Calculated properties

crystal & space group & theory & volume [Å³ per atom] & experimental value \\
\hline
Cs2PdF4 & C2/m & r2SCAN & 22.8 & - \\
Sr2LaVO6 & Cmc21 & PBE & 16.8 & - \\
orthorhombic TaVO$_{5}$ & Pnma & r2SCAN+U & 16.4 & volume = 16.19 Å³/atom (diffraction) \\
Cs2NaRuF6 & Fm-3m, #225 & r2SCAN & 16.8 & - \\
orthorhombic ordered SnSe$_{0.5}$S$_{0.5}$ & Pmn2$_{1}$ & r2SCAN+rVV10 & 25.9 & - \\
cubic SiF$_{4}$ & I$\bar{4}$3m & r2SCAN & 15.5 & volume = 15.83 Å³/atom (diffraction) \\
rhombohedral Bi$_{2}$CoMnO$_{6}$ & R3 & r2SCAN & 11.9 & - \\
orthorhombic Cs$_{5}$GdS$_{4}$ & Pmmn & PBE & 46.0 & - \\
NaCrBr3 & C2/c & r2SCAN+rVV10 & 24.9 & - \\
LiBH4 & P21 & r2SCAN & 8.4 & - \\
hexagonal PdNbS$_{2}$ & P6$_{3}$/mmc & r2SCAN & 18.0 & - \\
antiperovskite Sm$_{3}$AlC & - & r2SCAN & 25.2 & - \\
rhombohedral LaCeTeF$_{4}$ & R3m & r2SCAN+U & 17.9 & - \\
CaBeVN3 & P21/c & r2SCAN & 11.2 & - \\
rhombohedral Eu$_{3}$SnTeI$_{6}$ & R3m & r2SCAN+rVV10 & 39.9 & - \\
L12 ScGa$_{3}$ & - & PBEsol & 16.6 & volume = 17.17 Å³/atom (diffraction) \\